{"formula": "BaIrIn2", "sg": "Cmcm, orthorhombic", "xc": "r²SCAN", "volume [Å³/atom]": 26, "experiment": "volume = 25.71 Å³/atom (diffraction)"}
{"formula": "InBr", "sg": "Cmcm, orthorhombic", "xc": "HSE06+D3", "calculated band gap [eV]": 1.2, "experiment": "band gap = 2.13 eV (an indirect exciton gap, at 2 K, by wavelength-modulated absorption, on a single crystal)"}
{"formula": "YNi2SiP", "sg": "I4mm, tetragonal", "xc": "r²SCAN", "formation energy [eV/atom]": -1.0}
{"formula": "KTbCr2O8", "sg": "P212121", "xc": "r²SCAN", "remark": "4f moments left out", "magnetic moment [μB/atom]": 0.0}
{"formula": "Li2(BH4)Br", "sg": "Pna21, orthorhombic", "xc": "r²SCAN", "density [g/cm³]": 1.83, "energy above competing phases [meV/atom]": 9, "cohesive energy [eV/atom]": 3.21}
{"formula": "V3P", "sg": "Pm-3n", "xc": "r²SCAN", "density [g/cm³]": 6.27, "energy above competing phases [meV/atom]": 17, "cohesive energy [eV/atom]": 5.07, "states at Fermi level [per eV per atom]": 0.41}
{"formula": "CuAl2Ge2As5", "sg": "C2, monoclinic", "case": "gap: HSE06, wavelength: 589, thickness: 500", "xc": "r²SCAN+rVV10 with independent particles and HSE06's gap", "spread of the onset of absorption between polarisations [eV]": 0.16, "absorption coefficient at 589 nm [per μm]": 27.00, "limiting solar efficiency of a film 500 nm thick [%]": 27.3, "electronic permittivity by independent particles": 12.38}
{"formula": "MgVPt2", "sg": "P4/mmm, tetragonal", "xc": "r²SCAN", "width of the hyperbolic range of photon energy [eV]": 0.00, "chroma C*": 3, "lightness L*": 82, "redness a*": -2, "yellowness b*": 2, "least plasma energy over polarisations [eV]": 3.10}
{"formula": "SrNiF6", "sg": "R-3, rhombohedral", "case": "temperature: 300", "xc": "Boltzmann equation in PET-MAD (on a structure that the potential relaxed and DFT didn't)", "mean lattice thermal conductivity at 300 K by the Boltzmann equation in a learned potential [W/(m K)]": 2.20, "lattice thermal conductivity in its best direction at 300 K by the Boltzmann equation in a learned potential [W/(m K)]": 3.00, "lattice thermal conductivity in its worst direction at 300 K by the Boltzmann equation in a learned potential [W/(m K)]": 1.90, "ratio of the best direction's lattice thermal conductivity to the worst's at 300 K by the Boltzmann equation in a learned potential": 1.59, "mean lattice thermal conductivity with one isotope of each element at 300 K by the Boltzmann equation in a learned potential [W/(m K)]": 2.30, "mean width of the phonons, as a share of their frequency, at 300 K by the Boltzmann equation in a learned potential [%]": 2.9}
{"formula": "Pt2CdZn", "sg": "P4/mmm, tetragonal", "xc": "phonons alone in r²SCAN, at 300 K", "mean free path of electrons at 300 K in r2SCAN [nm]": 35.8}
{"formula": "GeTe", "sg": "Pnma, orthorhombic", "xc": "r²SCAN+rVV10", "hole mass in the lightest direction within the layers [mₑ]": 0.16, "ratio of the heaviest to the lightest hole mass within the layers": 1.3}
{"formula": "SnO2", "sg": "C2/m, monoclinic", "xc": "DFT-LDA", "static dielectric constant": 10, "experiment": "SnO2 (P42/mnm): static permittivity = 9 (ceramic)"}
{"formula": "RbLiSiO3", "sg": "Cc, monoclinic", "xc": "r²SCAN", "largest coupling of a longitudinal thickness vibration [%]": 0.9, "largest longitudinal piezoelectric strain coefficient [pC/N]": 13.1, "largest longitudinal piezoelectric stress coefficient [C/m²]": 0.24, "largest transverse coefficient e31,f of a clamped film [C/m²]": 0.65, "largest longitudinal piezoelectric voltage coefficient [mV m/N]": 197.4, "largest harvesting figure e31,f²/ε [GPa]": 7.3}
{"formula": "YTiGeH", "sg": "I4/mmm, tetragonal", "xc": "r²SCAN", "remark": "the magnetic order is undecided", "largest atomic moment [μB]": 0.67, "magnetisation [T]": 0.14, "size of the spin polarisation at Fermi level [%]": 6, "lead of parallel spins over the best other order [meV per magnetic atom]": 0.0}
{"formula": "CaHgOCl2", "sg": "P21/m", "xc": "r²SCAN+rVV10", "volume [Å³/atom]": 23}
{"formula": "Sc4O4(OH)3F", "sg": "Pm, monoclinic", "xc": "r²SCAN", "formation energy [eV/atom]": -3.0}
{"formula": "Zn3Se2Br2", "sg": "Pmc21", "xc": "a calculation of effective masses (r²SCAN on HSE06+D3's structure, without spin-orbit coupling)", "hole mass in the lightest direction [mₑ]": 0.28, "holes' distance to the next band at their edge [eV]": 0.21, "electrons' least distance to the next band, among the states near their edge [eV]": 0.82, "holes' least distance to the next band, among the states near their edge [eV]": 0.13}
{"formula": "Ca2PbMoO6", "sg": "P21, monoclinic", "xc": "r²SCAN", "volume [Å³/atom]": 13}
{"formula": "SrMgRhH6", "sg": "F-43m, cubic", "xc": "r²SCAN", "density [g/cm³]": 4.01, "cohesive energy [eV/atom]": 2.95, "states at Fermi level [per eV per atom]": 0.21}
{"formula": "PbSn2S3", "sg": "I4/mmm, tetragonal", "xc": "HSE06 with spin-orbit coupling", "band gap by HSE06 with spin-orbit coupling [eV]": 0.19, "inversion energy by HSE06 (negative if inverted) [eV]": -0.30}
{"formula": "ThRhAu", "sg": "P4/nmm, tetragonal", "xc": "GGA-PBE", "volume [Å³/atom]": 21}
{"formula": "PtSbTe", "sg": "P213, cubic", "xc": "PBEsol with the coupling to phonons", "Sommerfeld coefficient γ [mJ/(mol K²)]": 4.60}
{"formula": "Mg2RhB6", "sg": "C2/m", "xc": "r²SCAN", "magnetic moment [μB/atom]": 0.0}
{"formula": "ZrO2", "sg": "Pnma, orthorhombic", "xc": "r²SCAN", "calculated band gap [eV]": 4.7, "experiment": "ZrO2 (P21/c): band gap = 5.5 eV"}
{"formula": "SnBH3S", "sg": "P3m1, trigonal", "xc": "r²SCAN+rVV10", "density [g/cm³]": 3.23, "energy above competing phases [meV/atom]": 135, "cohesive energy [eV/atom]": 3.40}
{"formula": "Rb2LiAlF6", "sg": "Fm-3m, cubic", "xc": "r²SCAN", "density [g/cm³]": 4.02, "energy above competing phases [meV/atom]": 20, "cohesive energy [eV/atom]": 4.64}
{"formula": "LiCaSb", "sg": "Pnma, orthorhombic", "xc": "r²SCAN", "volume [Å³/atom]": 25}
{"formula": "BaS3", "sg": "P-421m", "xc": "the Wannier-Mott model (on r²SCAN's masses and permittivity)", "radius of the exciton by the Wannier-Mott model [Å]": 7.5, "binding energy of the exciton by the Wannier-Mott model [eV]": 0.171}
{"formula": "La3Sb", "sg": "Pm-3m, cubic", "xc": "r²SCAN+rVV10", "volume [Å³/atom]": 31}
{"formula": "ZnBr2", "sg": "P3121, trigonal", "xc": "r²SCAN", "formation energy [eV/atom]": -1.0, "experiment": "ZnBr2 (I41/acd): formation enthalpy = -78.6 kcal/mol (298 K)"}
{"formula": "Cs2LiAlCl6", "sg": "Fm-3m", "xc": "r²SCAN, of the electrons alone, at long wavelengths", "birefringence": 0.000, "refractive index": 1.709}
{"formula": "Y5Pt2", "sg": "C2/c, monoclinic", "xc": "r²SCAN", "formation energy [eV/atom]": -0.9}